Computed values

| Compound | Symmetry | Case | Functional | Result | observed |
|---|---|---|---|---|---|
| Ag2ZnAsSeS3 | Cc | - | DFT (r2SCAN) | density of states within about 0.4 eV of the Fermi level 0.319 states/eV per atom; energy relative to the P1 order -3.076 meV/atom | - |
| trigonal WTaCo8Al2 | P3m1 | - | hybrid DFT (HSE06) | density of states within about 0.4 eV of the Fermi level 0.468 states/eV per atom; spin polarisation near the Fermi level -14.11 %; largest spin moment on one atom 1.982 μB | - |
| monoclinic TaNb2Ni2Al7 | Cm | +3% [010] uniaxial strain | WC | density of states within about 0.4 eV of the Fermi level 0.630 states/eV per atom | - |
| Hf2ZrNbS8 | P3m1 | -1.6% uniaxial strain along [1-100] | optB88-vdW | density of states within about 0.4 eV of the Fermi level 0.234 states/eV per atom | - |
| tetragonal MnAuZn6 | P4/mmm | spins antiparallel between neighbouring (100) planes | DFT (r2SCAN) | density of states within about 0.4 eV of the Fermi level 0.362 states/eV per atom; largest spin moment on one atom 3.469 μB | - |
| monoclinic In5Te6 | C2/m | -1.5% isotropic strain within the (010) plane | DFT (LDA) | density of states within about 0.4 eV of the Fermi level 0.310 states/eV per atom | - |
| cubic Ta3VMn4Co8 | Pm-3m | +0.5% isotropic strain within the (111) plane | DFT (r2SCAN) | density of states within about 0.4 eV of the Fermi level 0.465 states/eV per atom; spin polarisation near the Fermi level 72.62 %; largest spin moment on one atom 3.572 μB | - |
| BaCu2O3 | Cmmm | - | MS0 | density of states within about 0.4 eV of the Fermi level 0.285 states/eV per atom | - |
| Ti8Fe6IrPt | I4/mmm | -2% biaxial strain in the (110) plane | DFT-PBEsol | density of states within about 0.4 eV of the Fermi level 0.806 states/eV per atom; energy relative to the unstrained cell 12.62 meV/atom; mean in-plane stress, positive in tension -7.345 GPa | - |
| Ag3AlF8 | C222 | +2% uniaxial strain along [100] | DFT-PBEsol | density of states within about 0.4 eV of the Fermi level 0.509 states/eV per atom; energy relative to the unstrained cell 0.254 meV/atom; uniaxial stress, positive in tension 0.534 GPa | - |
| AlB2-type CrB2 | - | -1% [0001] uniaxial strain | DFT (LDA) | density of states within about 0.4 eV of the Fermi level 0.648 states/eV per atom; largest spin moment on one atom 1.357 μB | unstrained CrB2 (hexagonal C32 (AlB2-type), P6/mmm): ordered moment = 0.5 μB (single crystal, for Cr, neutron scattering) |
| monoclinic Au5BiO5 | C2/m | - | mBEEF | density of states within about 0.4 eV of the Fermi level 0.333 states/eV per atom | - |
| tetragonal CoPd4 | I4/m | spins antiparallel between neighbouring (001) planes | DFT (r2SCAN) | density of states within about 0.4 eV of the Fermi level 1.466 states/eV per atom; largest spin moment on one atom 2.322 μB | - |
| Fe5Co6In | Immm | - | DFT (r2SCAN) | density of states within about 0.4 eV of the Fermi level 0.264 states/eV per atom; spin polarisation near the Fermi level 9.41 %; largest spin moment on one atom 3.112 μB | - |
| rhombohedral VO | R-3m | R-3m before relaxation | DFT (r2SCAN) | density of states within about 0.4 eV of the Fermi level 0.643 states/eV per atom | - |
| rhombohedral W4Cr9 | R-3m | -0.8% isotropic strain within the (0001) plane | DFT (r2SCAN) | density of states within about 0.4 eV of the Fermi level 1.018 states/eV per atom; energy relative to the unstrained cell 2.835 meV/atom; mean in-plane stress, positive in tension -4.373 GPa | - |